SnPbO2 [No. 99], -3% biaxial strain in the (001) plane | PBE+D3(BJ) | cell volume per atom 18 Å3/atom
HfMoO5 [Pm], -4.5% uniaxial strain along [100], other dimensions held | GGA-PBE | uniaxial stress (+ tensile, − compressive) -10.24 GPa
sodium yttrium chloride [No. 225] | r²SCAN | ΔE_f -2.2 eV/atom
Cd3GeS4 [No. 160] | PET-OMAD-S (machine-learned potential) | cell volume per atom 20 Å3/atom
AuSbTe2 [P3m1] | GGA-PBEsol (remark: doubtful) | unit-cell edge length c 7.651 Å
Mn2PI [Cm], -3% uniaxial strain along [100] | PBE+U | maximum site-projected spin moment 4.160 μ_B
MnSnTa2O8 [C2/m], spins alternating (001) planes | LDA+U (remark: doubtful: it includes the strain energy of another functional's geometry) | ΔE vs. FM start -1.48 meV per Mn atom
Co2IrNiAs2 [No. 189], +2% biaxial strain in the (0001) plane, other dimensions held | GGA-PBE | mean nearest-neighbour distance 2.415 Å | smallest first-neighbour distance of cobalt 2.466 Å | longest Co–neighbour distance in the first coordination sphere 2.975 Å
ZrCu2Cd [Fm-3m] | PBE+SOC | N(E) within ~0.2 eV of E_F 0.358 states/eV per atom | mean Fermi velocity ⟨v_F⟩ 5.331 10⁵ m/s
ThCo2Sn2 [No. 129], spins alternating (110) planes | rVV10 | net magnetic moment μ 0.1 μB/atom
germanium monosulfide, 2D slab, on the lattice of GeSe | GGA-PBE | theoretical lowest direct band-gap energy E_dir 1.806 eV
rhodium metal [No. 225] | GFN1-xTB (tight binding) | bulk elastic modulus 193 GPa [expt.: bulk modulus = 264 GPa (fcc, ultrasound)]
MoPt5 [Cm] | LDA | N(E) within ~0.2 eV of E_F 0.974 states/eV per atom
In5AlP2As4 [No. 6] | PET-MAD-S 1.6 (machine-learned potential) | bulk elastic modulus 61 GPa
tantalum nitride [No. 194], -0.5% biaxial strain in the (11-20) plane | SCAN | theoretical band-gap energy 0.0 eV [expt.: unstrained TaN (ε, hexagonal B35): band gap = 0 eV (a metal, no gap)]
GeSb2S2Te2, 2D slab, -0.8% biaxial strain in its plane | LDA (remark: doubtful) | effective mass of electrons 0.28 m_e
B2 VMn | vdW-DF-cx | cell volume per atom 12 Å3/atom [expt.: volume = 12.19 Å³/atom (diffraction)]
WTi3Si2Ge2 [Pmm2] | PET-OMAD-S (machine-learned potential) (remark: without LO-TO splitting) | highest phonon wavenumber at q = 0 (without LO–TO splitting) 406 cm⁻¹
Al3P2As [No. 156] | GGA-PBE | ΔE_f -0.6 eV/atom
SiO2 [Pna21], +3.6% uniaxial strain along [010] | Vashishta (force field) | energy difference ΔE with respect to the unstrained lattice 2.010 meV atom⁻¹ | uniaxial stress (+ tensile, − compressive) 1.290 GPa
CuPt-ordered Ga0.5Al0.5As | LDA | bulk elastic modulus 68 GPa
boron nitride [No. 187], +3% biaxial strain in the (0001) plane | LDA | minimum optical phonon frequency ω_min at the Γ point (imaginary modes negative) 56.90 cm⁻¹
ordered Hf0.75Zr0.25O2 [No. 115], +2.4% biaxial strain in the (001) plane | GGA-PBE | lattice constant a 3.684 Å | unit-cell edge length c 10.39 Å | mass density 8.884 g/cm3 | mean nearest-neighbour distance 2.091 Å | smallest first-neighbour distance of hafnium 2.088 Å | longest Hf–neighbour distance in the first coordination sphere 2.089 Å
Sr2SnTiO6 [No. 87] | r²SCAN | theoretical band-gap energy 3.5 eV